First-principles data

At the HISS level, neutral indium on the barium site (In_Ba) in Ba2Ag3In6 (P31m) (supercell size: 33 atoms) shows a density of states within about 0.4 eV of the Fermi level of 0.402 states/eV per atom.
According to HSE06, HfZrNb2N4 (P3m1) has a density of states within about 0.4 eV of the Fermi level of 0.183 states/eV per atom.
According to r2SCAN, CoNiSi (Pnma) has a density of states within about 0.4 eV of the Fermi level of 0.766 states/eV per atom.
At the v2-sregTM level, MgV2O4 (I41/amd) shows a density of states within about 0.4 eV of the Fermi level of 0.453 states/eV per atom and a largest spin moment on one atom of 1.657 μB. Measurements on it find an ordered moment of 0.7 μB (for V, neutron diffraction).
At the r2SCAN+rVV10 level, ZrIrPdAl (F-43m) shows a density of states within about 0.4 eV of the Fermi level of 0.543 states/eV per atom.
According to HSE06, CoIrCu4In6 (C2/m) has a density of states within about 0.4 eV of the Fermi level of 0.259 states/eV per atom.
At the r2SCAN level, a beryllium atom occupying a tin lattice site (Be_Sn) in RuSn2 (I4/mcm) (substitution level 1/16) shows a density of states within about 0.4 eV of the Fermi level of 0.592 states/eV per atom.
At the HSE06 level, Zr3Ti2NbN6 (P3m1) shows a density of states within about 0.4 eV of the Fermi level of 0.310 states/eV per atom.
According to mBEEF, Mo3VS5Se3 (P3m1) has a density of states within about 0.4 eV of the Fermi level of 0.111 states/eV per atom, a spin polarisation near the Fermi level of -28.28 % and a largest spin moment on one atom of 1.146 μB.
According to PBEsol, Ni substituting for Pt in PtAu2 (I4/mmm) (1 in 9) has a density of states within about 0.4 eV of the Fermi level of 0.571 states/eV per atom.
According to r2SCAN, Mg2Au4AgZn (P4/mmm) has a density of states within about 0.4 eV of the Fermi level of 0.261 states/eV per atom.
At the HSEsol level, neutral magnesium on the palladium site (Mg_Pd) (site 4 of 4) in MgTi2Pd9 (P4/mmm) (supercell size: 48 atoms) shows a density of states within about 0.4 eV of the Fermi level of 0.265 states/eV per atom.
At the AM05 level, Pd substituting for Pt (site 2 of 3) in RhPt3Zn4 (P4/mmm) (16.7% Pd) shows a density of states within about 0.4 eV of the Fermi level of 0.256 states/eV per atom.
At the r2SCAN+SOC level, Sr4Pd8BiSb3 (Fmm2) shows a density of states within about 0.4 eV of the Fermi level of 0.419 states/eV per atom.
At the HSE06 level, RuNbO4 (P-421m) shows a density of states within about 0.4 eV of the Fermi level of 0.256 states/eV per atom.
According to PBEsol, CaPtAl (Pnma) has a density of states within about 0.4 eV of the Fermi level of 0.510 states/eV per atom.
According to rVV10, a zinc atom occupying a silver lattice site (Zn_Ag) in Mo5Ag2 (I4/mmm) (Zn doping level: 10%) (remark: doubtful: the cells may differ in a second way, such as a distortion that only some of them made, so their differences needn't come from the stated change) has a density of states within about 0.4 eV of the Fermi level of 0.765 states/eV per atom.
At the HSE06 level, Sc substituting for Sr in SrYGa4 (I-4m2) (1 in 5) shows a density of states within about 0.4 eV of the Fermi level of 0.406 states/eV per atom.
According to r2SCAN, Nb2S (C2/m) has a density of states within about 0.4 eV of the Fermi level of 0.548 states/eV per atom.
According to r2SCAN, neutral phosphorus on the arsenic site (P_As) in InB3P2As2 (Amm2) (supercell size: 72 atoms) has a density of states within about 0.4 eV of the Fermi level of 0.036 states/eV per atom.
At the r2SCAN level, U4Ir4GaSn (P4/m) shows a density of states within about 0.4 eV of the Fermi level of 1.258 states/eV per atom, a spin polarisation near the Fermi level of 48.07 % and a largest spin moment on one atom of 1.739 μB.
At the HSE06 level, Ge substituting for C (next to 3 Nb and 3 V) in V2NbTa2C5 (R-3m) (1 in 20) (remark: doubtful: the cells may differ in a second way, such as a distortion that only some of them made, so their differences needn't come from the stated change) shows a density of states within about 0.4 eV of the Fermi level of 0.247 states/eV per atom.
At the HSE06 level, TmNi4Au (F-43m) shows a density of states within about 0.4 eV of the Fermi level of 0.802 states/eV per atom, a spin polarisation near the Fermi level of -81.37 % and a largest spin moment on one atom of 1.341 μB.
According to PBEsol, an indium atom occupying a gallium lattice site (In_Ga) in V2RhGa (I4/mmm) (substitution level 1/8) has a density of states within about 0.4 eV of the Fermi level of 0.782 states/eV per atom.